First-principles data

vdW-DF-cx gives RhPd<sub>3</sub> [Pmmm, orthorhombic] (remark: doubtful: it includes the strain energy of another functional's geometry) a ΔE relative to Pmmn of -54.71 meV/atom. DFT-PBEsol predicts that BeCu4S5 [R3m] (-0.5% biaxial strain in the (11-20) plane) has a mean density of states in a window of roughly ±0.2 eV centred on E<sub>F</sub> of 0.626 states/eV per atom, a ΔE vs. the undeformed cell of 0.412 meV/atom and a ⟨σ<sub>∥</sub>⟩ (tension positive) of -0.663 GPa. r2SCAN+D3(BJ) gives CTe<sub>2</sub> [P4<sub>2</sub>/mnm, tetragonal] a V/N of 36.5 Å³ per atom. DFT-PBEsol gives Ga<sub>2</sub>Sb<sub>2</sub>Te<sub>5</sub>Se [P1, triclinic] a V/N of 32.0 Å³ per atom. DFT-HSE06 gives AgZn<sub>2</sub>GaO<sub>4</sub> [I-42m, tetragonal] a lattice constant a of 4.845 Å, a unit-cell edge length c of 8.704 Å, a D<sub>calc</sub> of 6.051 g/cm3, an average distance from each atom to its closest neighbor of 1.947 Å, a shortest O nearest-neighbour distance of 1.851 Å and a maximum distance from O to its first-shell neighbors of 2.005 Å. DFT-r2SCAN gives MoWCoNi2Si4 [C2] (C2 order with 100% unlike pairs) a mean density of states in a window of roughly ±0.4 eV centred on E<sub>F</sub> of 0.455 states/eV per atom and an energy difference ΔE with respect to the Cm ordered configuration of -0.788 meV/atom. DFT-r2SCAN predicts that V4Mo3 [R-3m] has a V/N of 14.2 Å³ per atom. evGW0@r2SCAN predicts that ordered GaAs<sub>0.4</sub>Sb<sub>0.6</sub> [I-4m2, tetragonal] (uniaxial strain ∥ [110]: +2.4%) has a calculated electronic band gap of 0.82 eV. DFT-r2SCAN predicts that Mo2FeB2 [P4/mbm] has a calculated electronic band gap of 0.00 eV. PET-OMat-S (machine-learned potential) gives Pt<sub>5</sub>Ag<sub>3</sub> [Amm2, orthorhombic] (+1% biaxial (001) strain at constant perpendicular cell length) a ΔE vs. the undeformed cell of 3.842 meV/atom and a ⟨σ<sub>∥</sub>⟩ (tension positive) of 3.691 GPa. rVV10 gives C<sub>4</sub>H<sub>4</sub>N<sub>8</sub> [P2<sub>1</sub>/c, monoclinic] an electron effective mass of 1.67 m_0. r2SCAN+D3(BJ) gives Hf2Zr2NbS10 [P3m1] (+0.5% biaxial strain in the (0001) plane) a lattice constant a of 3.611 Å, a unit-cell edge length c of 29.18 Å, a D<sub>calc</sub> of 4.804 g/cm3, an average distance from each atom to its closest neighbor of 2.537 Å, a shortest Zr nearest-neighbour distance of 2.550 Å and a maximum distance from Zr to its first-shell neighbors of 2.550 Å. MN12-SX gives AgCd<sub>2</sub>AlSe<sub>4</sub> [Cm, monoclinic] a calculated direct band gap of 1.233 eV. DFT-PBEsol gives Li<sub>2</sub>PtH<sub>6</sub> [Fm-3m, cubic] (uniaxial strain ∥ [110]: +2%) a calculated direct band gap of 4.220 eV. DFT-r2SCAN predicts that Zr<sub>4</sub>PtIn<sub>3</sub> [P4/mmm, tetragonal] has an E<sub>form</sub> of -0.58 eV per atom. DFT-PBEsol gives NaNdO<sub>2</sub> [R-3m, rhombohedral] (under 9 GPa) a V/N of 13.3 Å³ per atom. DFT-PBEsol gives C<sub>10</sub>H<sub>4</sub>F<sub>2</sub>O<sub>2</sub>Se [Pnma, orthorhombic] an electron effective mass of 2.69 m_0. r2SCAN+D3(BJ) gives BiIn<sub>2</sub>GaTe<sub>6</sub> [Cm, monoclinic] a D<sub>calc</sub> of 6.413 g/cm3, an average distance from each atom to its closest neighbor of 2.797 Å, a lattice constant a of 21.39 Å, a b lattice parameter of 4.236 Å, a unit-cell edge length c of 7.302 Å and a lattice parameter β (conventional cell) of 94.13 °. DFT-r2SCAN gives WNi<sub>3</sub> [P2<sub>1</sub>/m, monoclinic] an E<sub>form</sub> of -0.05 eV per atom. N12 predicts that TaCr<sub>2</sub>MnO<sub>8</sub> [Cm, monoclinic] (remark: doubtful: it includes the strain energy of another functional's geometry) has an E<sub>form</sub> of -2.00 eV per atom. DFT-HSE06 predicts that Fe<sub>7</sub>Ni [Pmmm, orthorhombic] has a mean density of states in a window of roughly ±0.2 eV centred on E<sub>F</sub> of 0.365 states/eV per atom, a spin polarization near E<sub>F</sub> of -34.34 %, a Voigt–Reuss–Hill shear modulus of 55.32 GPa, an isotropic Young's modulus in the Voigt–Reuss–Hill (VRH) scheme of 146.8 GPa, a largest on-site spin moment of 3.215 μ_B and a ν<sub>H</sub> of 0.327. DFT-HSE06 gives Ca2HfSnPN3 [Pm] (remark: doubtful: it includes the strain energy of another functional's geometry) an E<sub>form</sub> of -0.82 eV per atom. DFT-HSE06 predicts that ordered Cd<sub>0.75</sub>Zn<sub>0.25</sub>O [Cmmm, orthorhombic] has a calculated direct band gap of 0.889 eV. As measured, Cd0.75Zn0.25O (alloy, Fm-3m) has an optical gap of 2.8 eV. DFT (LDA) predicts that Cd3PbSe4 [Pm-3m] has a mean density of states in a window of roughly ±0.2 eV centred on E<sub>F</sub> of 0.163 states/eV per atom, a Voigt–Reuss–Hill shear modulus of 33.68 GPa, an isotropic Young's modulus in the Voigt–Reuss–Hill (VRH) scheme of 87.46 GPa, a c<sub>11</sub> of 145.3 GPa, a c<sub>12</sub> of 35.71 GPa and a c<sub>44</sub> of 24.06 GPa. DFT-PBEsol predicts that KLaTi2O6 [Amm2] (started as Cm) has an E<sub>form</sub> of -3.19 eV per atom. DFT-r2SCAN gives LaGa<sub>2</sub>Si<sub>2</sub> [P-3m1, trigonal] an incompressibility of 74 GPa. DFT-PBEsol predicts that V<sub>2</sub>Co<sub>4</sub>PtGeSi<sub>4</sub> [I4mm, tetragonal] (under 5 GPa) has a magnetization M of 0.00 Bohr magnetons per atom. DFT-r2SCAN predicts that Ba<sub>3</sub>CoC<sub>4</sub> [C2/m, monoclinic] (remark: doubtful: two programs disagree under PBEsol) has a unit-cell edge length c of 4.859 Å. DFT-r2SCAN gives Ca2HfMoO6 [Fm-3m] (remark: doubtful: a missing or small moment may come from starting with too little spin, or none) a mean density of states in a window of roughly ±0.2 eV centred on E<sub>F</sub> of 0.435 states/eV per atom. LAK gives AgPbI<sub>3</sub> [Cmcm, orthorhombic] a calculated direct band gap of 2.485 eV. DFT-PBEsol gives Y<sub>3</sub>TiAl<sub>2</sub>O<sub>9</sub> [P-3m1, trigonal] a magnetization M of 0.03 Bohr magnetons per atom. HISS predicts that Sb2AsTe [C2/m] (+3% shear strain between [010] and [100]) has a mean density of states in a window of roughly ±0.4 eV centred on E<sub>F</sub> of 0.477 states/eV per atom, a ΔE vs. the undeformed cell of 2.013 meV/atom and a σ<sub>shear</sub> of 0.666 GPa.